First-principles data

formula & symmetry & case & experiment & method & remark & average volume per atom [Å3/atom] \\
\hline
cubic Ti$_4$Co$_7$Ge$_6$ & Im$\bar{3}$m & -1% uniaxial strain along [111] & - & GGA-PBEsol & - & 12.6 \\
rhombohedral In$_3$Al$_2$AsSb$_4$ & R3m & - & - & PET-MAD-S 1.6 (machine-learned potential) & - & 31.3 \\
GaAlO3 & R3m & +0.8% biaxial strain in the (11-20) plane & - & GGA-PBE & - & 10.0 \\
trigonal Mo$_2$SSe$_2$Te & P3m1 & P3m1 order with 4% unlike pairs & - & rev-vdW-DF2 & - & 21.0 \\
orthorhombic VNbO$_4$ & Cmmm & -2% biaxial strain in the (100) plane & - & GGA-PBE & - & 10.8 \\
orthorhombic PtCo$_2$Si$_6$ & Immm & - & - & GGA-PBE & - & 13.9 \\
ZrNbTa2Si4 & Pmmm & at 3 GPa & - & PET-OMat-S (machine-learned potential) & - & 16.1 \\
hexagonal LaCrGe$_3$ & P6$_3$/mmc & -3% biaxial strain in the (10-10) plane & unstrained LaCrGe3 (P63/mmc): volume = 19.20 Å³/atom (295 K, diffraction) & GGA-PBEsol & - & 17.6 \\
ZrGeO4 & R-3m & - & ZrGeO4 (I41/a): volume = 10.41 Å³/atom (diffraction) & GGA-PBEsol & - & 25.6 \\
cubic manganese(II) orthosilicate & Fd$\bar{3}$m & - & Mn2SiO4 (Pnma): volume = 11.62 Å³/atom (diffraction) & PET-OMat-S (machine-learned potential) & not the ground state & 10.9 \\
PtNi3Si4 & Pmc21 & - & - & GFN1-xTB (tight binding) & doubtful: it relaxed to a cell whose proportions differ from the given one's by over 8% & 14.6 \\
rhombohedral SnPbGe$_2$ & R3m & - & - & vdW-DF2 & - & 35.8 \\
orthorhombic CdZn$_2$O$_3$ & Cmc2$_1$ & +2% biaxial strain in the (001) plane & - & GGA-PBE & - & 14.0 \\
hexagonal MoSeTe & P6$_3$mc & at 2 GPa & - & rev-vdW-DF2 & - & 21.8 \\
hexagonal Mn$_3$Fe$_3$Sn$_2$ & P$\bar{6}$m2 & - & - & SevenNet-l3i5 (machine-learned potential) & - & 13.7 \\
cubic Mn$_3$Ga & Fm$\bar{3}$m & spins alternating (110) planes & - & WC & - & 11.7 \\
tetragonal titanium orthosilicate & I4$_1$md & - & - & MACE-MPA-0 (machine-learned potential) & - & 9.3 \\
hexagonal SnSiC$_2$ & P6$_3$mc & - & - & r2SCAN+D3(BJ) & - & 13.0 \\
cubic TmAu & Pm$\bar{3}$m & - & volume = 21.73 Å³/atom (diffraction) & GGA-PBE & - & 23.5 \\
Tl2SbCl & P-6m2 & - & - & LDA & - & 27.5 \\
WSTe & P-6m2 & - & - & PBE+D3(BJ) & - & 20.5 \\
tetragonal CaZn$_3$O$_4$ & I$\bar{4}$2m & -0.5% uniaxial strain along [100] & - & PET-OMat-S+D3(BJ) (machine-learned potential) & - & 13.2 \\
rhombohedral Na$_4$ZnPAs & R3m & - & - & GGA-PBEsol & - & 25.5 \\
tetragonal GaAlSb$_2$ & P$\bar{4}$m2 & - & - & GGA-PBE & - & 30.0 \\
GaAl2NAs2 & P3m1 & - & - & GGA-PBE & - & 18.9 \\
monoclinic HfTi$_3$O$_8$ & Cm & -1.5% biaxial strain in the (001) plane & - & GGA-PBE & - & 12.7 \\
tetragonal LaAl$_4$ & I4/mmm & - & - & revPBE & - & 21.5 \\
rhombohedral Ni$_2$OSe & R$\bar{3}$m & - & - & PET-OMat-S (machine-learned potential) & - & 13.5 \\
TaMnFe & Amm2 & -2% uniaxial strain along [100] & - & GGA-PBEsol & - & 12.4 \\
In4Se3S & Pm-3m & -1.5% uniaxial strain along [111] & - & PET-OMat-S (machine-learned potential) & - & 25.2 \\
hexagonal NaNbS$_2$ & P6$_3$/mmc & -3% biaxial strain in the (10-10) plane & unstrained NaNbS2 (P63/mmc): volume = 17.81 Å³/atom (diffraction) & GGA-PBE & - & 17.3 \\
Pb3CGe2 & P3m1 & - & - & GGA-PBEsol & - & 27.2 \\